Calculated properties

compound, space group, case, functional, remark, result, expt.
cubic MgPt2, Fd-3m, -, PET-OMAD-S (machine-learned potential), -, minimum optical phonon frequency ω_min at the Γ point (imaginary modes negative) -30.52 cm-1, -
D022 titanium trialuminide, -, -, r2SCAN, -, volume 16 Å³ per atom, -
orthorhombic ordered Sn0.5Si0.5O2, Cmmm, -1.6% uniaxial strain along [100], PBE0@PBE, -, computed energy band gap 4.9 eV, -
B7N6P, I-4m2, +1.5% biaxial strain in the (001) plane, PBEsol, -, ΔE vs. the undeformed cell 5.041 meV/atom; average of the two in-plane principal stresses (tension taken as positive) 9.059 GPa, -
monoclinic Cd5MnSe2Te4, Cm, -, LDA, -, highest spin magnetic moment among all atomic sites 4.074 μB, -
monoclinic ordered Ta0.5Nb0.5Mo, P2/m, +2.4% uniaxial strain along [100], PBEsol, -, longest center-to-vertex distance in the Ta coordination polyhedron 2.869 Å; average strain perpendicular to the loading direction -0.885 %, -
hexagonal AlGaIn2Se6, P-6m2, -, PBEsol, without LO-TO splitting, top zone-centre optical mode 353 cm-1, -
CaCu5-type LaCo5, P6/mmm, +1% biaxial strain in the (0001) plane, PBEsol, -, strain perpendicular to the (0001) plane -0.994 %, -
trigonal Ag3KO2, P-3m1, -, LAK, doubtful: it includes the strain energy of another functional's geometry, E_f -0.5 eV/atom, -
monoclinic ordered TiSi0.5Ge0.5, P2/m, +3% biaxial strain in the (001) plane, PBE, -, DOS within ~0.2 eV of EF 0.583 states/eV per atom; ΔE vs. the undeformed cell 17.74 meV/atom; average of the two in-plane principal stresses (tension taken as positive) 5.743 GPa, -
rhombohedral ordered W0.5Mo0.5B2, R-3m, -, PET-OMAD-S (machine-learned potential), -, E_f -0.4 eV/atom, -
orthorhombic GePbSiSn, Pmm2, "+3% biaxial strain in the (001) plane, other dimensions held", PET-OMAD-S (machine-learned potential), -, ΔE vs. the undeformed cell 15.78 meV/atom; average of the two in-plane principal stresses (tension taken as positive) 2.739 GPa, -
alpha-quartz SiO2, P3221, +1% uniaxial strain along [1-100], HSE06, -, "computed direct gap Eg,dir 7.785 eV", "unstrained SiO2 (P42/mnm): optical gap 8.75 eV (single crystal, 290 K, optical absorption threshold)"
rock-salt yttrium nitride, -, -, MACE-MPA-0 (machine-learned potential), -, E_f -1.7 eV/atom, "formation enthalpy -1.55 eV/atom (fcc, 298 K)"
ScGeSbTe4, I-4m2, -0.75% biaxial strain in the (001) plane, PET-OMAD-S (machine-learned potential), -, ΔE vs. the undeformed cell 1.410 meV/atom; average of the two in-plane principal stresses (tension taken as positive) -1.046 GPa, -
CdHgZn3S5, R3m, -, SevenNet-l3i5+D3(BJ) (machine-learned potential), -, volume 22 Å³ per atom, -
Rb2LiInCl6, P4/mmm, -, PET-OMat-S (machine-learned potential), -, volume 29 Å³ per atom, -
ordered In0.75Ga0.25S, -, "2D sheet, on the lattice of In3GaSe4", PBE, -, CBM depth below vacuum 5.1 eV, -
monoclinic As4NaScZn4, P2/m, -, PET-OMat-S (machine-learned potential), -, bulk modulus 59 GPa, -
trigonal LaO6TaTi, P312, -, r2SCAN, doubtful: it includes the strain energy of another functional's geometry, E_f -3.5 eV/atom, -
trigonal AlBN2, P3m1, -, MACE-MPA-0 (machine-learned potential), -, volume 8 Å³ per atom, -
orthorhombic HgMg3STe3, Pmm2, +1% uniaxial strain along [100], PBE, -, hole eff. mass (directional harmonic avg.) 0.333 m0, -
tetragonal Ba2FeO6W, I4/mmm, -, PBE+U, -, highest spin magnetic moment among all atomic sites 3.740 μB, "Ba2FeO6W (I4/m): ordered moment 3.49 μB (for Fe, 10 K, neutron powder diffraction)"
I-AuBr, I41/amd, +2% biaxial strain in the (110) plane, PBE+D3(BJ), -, volume 28 Å³ per atom, unstrained AuBr (I41/amd): volume 27.85 Å³/atom (diffraction)
monoclinic ordered Zr0.5Ti0.5O2, C2/m, +2.4% uniaxial strain along [010], MACE-MPA-0+D3(BJ) (machine-learned potential), -, ΔE vs. the undeformed cell 4.491 meV/atom; longitudinal stress in uniaxial tension (+) or compression (−) 4.424 GPa, -
half-Heusler MnPtSn, -, -, PBE, without LO-TO splitting, top zone-centre optical mode 164 cm-1, -
orthorhombic As5Ta3, Pmmm, at 12 GPa, LDA, -, DOS within ~0.2 eV of EF 0.513 states/eV per atom, -
hexagonal MoNbS4, P-6m2, -0.75% uniaxial strain along [11-20], GFN1-xTB (tight binding), -, volume 17 Å³ per atom, -
B2 LaZn, -, -, SevenNet-0 (machine-learned potential), -, volume 27 Å³ per atom, volume 26.37 Å³/atom (diffraction)
MnS, Cmc21, -, LAK, -, highest spin magnetic moment among all atomic sites 4.295 μB, "MnS (α, Fm-3m): ordered moment 5 μB (for Mn, 4.2 K)"
MgSiO3, Cm, -, r2SCAN, -, electron effective mass 0.45 m0, -
orthorhombic B3InN4, Imm2, -, PET-OMat-S+D3(BJ) (machine-learned potential), without LO-TO splitting, top zone-centre optical mode 1612 cm-1, -